Calculated properties

Tm3Ni6Sn5 [Immm]
functional: PBE
energy of formation: -0.50 eV/atom

lead(II) zirconate [P4mm, tetragonal]
functional: PBEsol
volume: 14.4 Å³/atom
experiment: PbZrO3 (Pbam): volume = 14.25 Å³/atom (300 K, diffraction)

GeSi2O6 [C2/c]
functional: B3LYP
computed smallest direct gap: 6.138 eV

wurtzite gallium monoarsenide [P6_3mc, hexagonal]
functional: GFN1-xTB (tight binding)
transverse speed of sound in a polycrystal: 2.444 km/s
elastic Debye temperature: 280.5 K
experiment: GaAs (F-43m): transverse speed of sound = 3.35 km/s (300 K), Debye temperature = 350 K

hafnium(III) nitride [Fm-3m, cubic], at a pressure of 9 GPa
functional: PBEsol
lattice constant a: 4.453 Å
density: 14.48 g/cm³
mean distance to the nearest neighbour: 2.226 Å
mean distance from the Hf site to its 6 nearest neighbours: 2.226 Å
experiment: HfN (cubic, Fm-3m) at ambient pressure: density = 13.84 g/cm³ (theoretical); HfN (fcc, Fm-3m) at ambient pressure: a = 4.52 Å

ordered W0.5Mo0.5 [Cmme, orthorhombic], biaxial ε∥ = +2%, (010) plane
functional: WC
density of states within about 0.2 eV of the Fermi level: 0.581 states/eV per atom
mean Fermi velocity: 6.992 10⁵ m/s

IrPdNi2Si4 [Pm, monoclinic]
functional: PBEsol
volume: 13.2 Å³/atom

orthorhombic tridymite (SiO2) [C2221], -2.4% uniaxial strain along [100]
functional: PBE
remark: without LO-TO splitting
top optical phonon: 1219 cm-1
experiment: unstrained SiO2 (rutile (stishovite), P42/mnm): highest zone-centre phonon = 967 cm⁻¹ (Raman scattering)